Computed values

Calculations on PtAl7F24 (space group C2/m) with r²SCAN0 yield a decomposition energy ΔEd (compound minus competing phases) of 45 meV per atom.
With the study of doping limits (r²SCAN, against HSE06's band edges), we obtain for La2(CN2)3 (space group C2/m) a p-type doping limit above the VBM of 1.72 eV and an n-type pinning energy below the CBM of -0.14 eV.
With DFT (r2SCAN), we obtain for the (101) surface of Na2LaNdTe4 (space group Cm) a surface energy σ of 0.39 J m⁻².
Calculations on Nb5V13Au9C12 (space group P3m1) with DFT (r2SCAN) yield a mass density of 10.34 g/cm^3, a decomposition energy ΔEd (compound minus competing phases) of 32 meV per atom, a cohesive energy per atom of 5.99 eV atom⁻¹ and a D(EF) of 0.50 per eV per atom.
With DFT (r2SCAN), we obtain for Zr3AlGe2Si3 (001) (space group Cmcm) a work function of 4.22 eV.
With DFT (r2SCAN), we obtain for SiOS3 (space group P3_1) a bulk modulus K of 5 GPa.
With DFT (r2SCAN), we obtain for Pt4SnSb3 (space group P6_3/mmc) a magnetization M of 0.00 μ_B/atom.
Calculations on NaLi4Mg4Zn5BeAl5Te20 (space group I-4) with the study of doping limits (r²SCAN, against HSE06's band edges) yield a p-type doping limit above the VBM of 1.14 eV, an n-type pinning energy below the CBM of 1.04 eV and a minimum of the electron and hole doping limits of 1.04 eV.
With DFT (r2SCAN), we obtain for HfPtSi (space group Pnma) a bulk modulus K of 206 GPa.
With hybrid DFT (HSE06), we obtain for monoclinic Ca2Nb2O7 a calculated smallest direct band-gap energy Eg,dir of 4.60 eV.
With HSE06+D3, we obtain for 3R-ZrCl2 a magnetization M of 0.00 μ_B/atom.
Calculations on Cu2WO4 (space group C2/c) with r²SCAN+U+rVV10 yield a mass density of 7.33 g/cm^3 and a decomposition energy ΔEd (compound minus competing phases) of 38 meV per atom.
Calculations on TiCoAs (space group Pnma) with DFT (r2SCAN) yield a volume of 13.3 Å3/atom.
With a hybrid's calculation of manganese's light (HSE06 ΔSCF on r²SCAN+U's structure, scaled to measurement), we obtain for CdSiF6 (space group R-3) a photon energy of Mn(II) emission of 2.4 eV.
With the study of a defect (r²SCAN, against HSE06's band edges), we obtain for a substitutional Pb impurity at the Bi site (Pb_{Bi}) in Bi2MgS4 (space group Pnma) a ΔEf of the defect at midgap under optimal growth conditions for its formation of 0.13 eV.
Calculations on Li2CaMgAl2N4 (102) (space group Pc) with DFT (r2SCAN) yield a surface energy σ of 1.12 J m⁻².